Simulation summary

Crystal; Space group; Case; experiment; Method; Result
Ba3ZnAl4; Pmmn; -; -; DFT (r2SCAN); magnetic moment per atom 0.00 μ_B/atom
Cu2SiTeSe2; Imm2; -; -; DFT (r2SCAN); computed Eg 0.34 eV
rhombohedral Bi₂Se₃; R3̄m; -; volume = 28.38 Å³/atom (diffraction); rev-vdW-DF2; atomic volume 29.1 Å^3/atom
thallium scandium oxide (TlScO₂); Pmmn; -; -; G0W0 with spin-orbit coupling; computed Eg 1.23 eV
monoclinic Ag₂CO₃; -; -; -; PBEsol, with the gap widened to HSE06's; "electronic part of the relative permittivity after widening the bandgap to that of HSE06 4.1; static dielectric constant with the band gap corrected to the HSE06 value 15.5"
CN₃Ta₄; Pm3̄m; -; -; r2SCAN, from the Fermi surface; mean plasma energy ħω_p 9.66 eV
As₂K₂S₆Sn; P3̄; -; -; HSE06 with spin-orbit coupling where it matters, averaged at 300 K; avg. mh* at the HSE06 level 2.24 m₀
NaCrGe2O6; C2/c; (110) surface; -; r2SCAN+U; surface energy γ 1.03 J/m^2